Calculations on CrMoCl6 (R3) with DFT-PBE yield a formation energy per atom of -1.04 eV atom⁻¹.
Calculations on cooperite (platinum monosulfide) with hybrid DFT (HSE06) yield a theoretical band gap Eg of 1.64 eV. In experiments on it, the optical gap is 1.4 eV (at an unstated temperature, by diffuse reflectance).
With hybrid DFT (HSE06), we obtain for lithium orthothiophosphate (P-43m) a theoretical minimum direct band gap of 4.26 eV.
Calculations on weberite Na2NiFeF7 with r2SCAN+U yield a mean atomic volume of 12.5 Å^3/atom. Experimentally, Na2NiFeF7 (Imm2) has a volume of 12.67 Å³/atom (diffraction).
With hybrid DFT (HSE06), we obtain for KNaHgTe2 (P3m1) a theoretical minimum direct band gap of 0.61 eV.
Calculations on Ta2IrB2 (Cmmm) (nonmagnetic calculation) with DFT-PBE yield a mean atomic volume of 12.1 Å^3/atom.
Calculations on LaIr3Si2 (Imma) with DFT-PBE yield a bulk elastic modulus of 192 GPa.
With r2SCAN+rVV10, we obtain for RbLaZnTe3 (Cmcm) a theoretical minimum direct band gap of 1.91 eV.